First-principles data

compound	space group	case	method	remark	result	expt.
C4Cr4Mo2NbZr	I4mm	under an applied pressure of 7.5 GPa	DFT (PBEsol)	-	density of electronic states g(E) within roughly 0.4 eV on either side of the Fermi level 0.601 states/eV per atom	-
L21 AlFe2V	-	-	r2SCAN meta-GGA	-	length of lattice vector a 5.658 Å; density ρ 6.955 g/cm^3; average nearest-neighbor distance 2.450 Å; shortest Fe nearest-neighbour distance 2.450 Å; maximum distance from Fe to its first-shell neighbors 2.450 Å	a = 5.761 Å
CrMo3N4	R-3m	-	SCAN+rVV10	doubtful	density of electronic states g(E) within roughly 0.2 eV on either side of the Fermi level 0.475 states/eV per atom; maximum site-projected spin moment 2.703 μB	-
Nb3CrC2N2	P3m1	spins alternating (10-10) planes	DFT (PBEsol)	-	density of electronic states g(E) within roughly 0.4 eV on either side of the Fermi level 0.522 states/eV per atom; maximum site-projected spin moment 0.789 μB; total energy with respect to the ferromagnetically initialized calculation -36.14 meV per Cr atom	-
S2Sc2Se	R-3m	-	DFT-LDA	-	average volume per atom 20.8 Å³/atom	-
Ba2CdSrTe4	Imma	ordered Imma structure with 62% unlike-atom pairs	HSE06 hybrid DFT	-	relative energy E_rel (reference: P2/m ordering) 9.838 meV per atom	-
C28H26Ge2	P-1	-	rVV10	-	GH 3.96 GPa; Young's modulus (Voigt–Reuss–Hill average) 10.13 GPa; VRH Poisson's ratio 0.279	-
C8H6S2	P21/c	-	PBEsol+D3(BJ)	-	calculated energy gap 2.53 eV	-
CoIrPt4	Cmmm	-	MACE-MPA-0 (machine-learned potential)	-	GH 96.93 GPa; Young's modulus (Voigt–Reuss–Hill average) 259.2 GPa; VRH Poisson's ratio 0.337; longitudinal sound velocity vl (polycrystalline) 4.523 km/s; transverse wave speed cT in a polycrystalline solid 2.241 km/s; Debye temperature from elastic constants 305.1 K	-
OSc2	I4_1/amd	-	DFT (PBEsol)	-	average volume per atom 15.1 Å³/atom	-
Cu5Ni	Cmmm	under an applied pressure of 5 GPa	SevenNet-l3i5 (machine-learned potential)	-	average volume per atom 11.3 Å³/atom	-
CsO4Rb2Rh	I-4m2	-	HSE06 hybrid DFT	-	length of lattice vector a 6.600 Å; lattice constant c 7.771 Å; density ρ 4.618 g/cm^3; average nearest-neighbor distance 2.271 Å; shortest O nearest-neighbour distance 1.837 Å; maximum distance from O to its first-shell neighbors 1.837 Å	-
ordered SnSe0.6Te0.4	C2/m	under an applied pressure of 1.5 GPa	DFT (PBEsol)	-	average volume per atom 27.4 Å³/atom	-
AgRe2	Fmmm	-	WC	-	average volume per atom 15.6 Å³/atom	-
ordered HgSe0.5S0.25Te0.25	I-42m	-	Stillinger-Weber (force field)	-	incompressibility 53 GPa	-
AsFe3	Pm-3m	-	DFT (PBEsol)	-	formation energy 0.00 eV atom⁻¹	-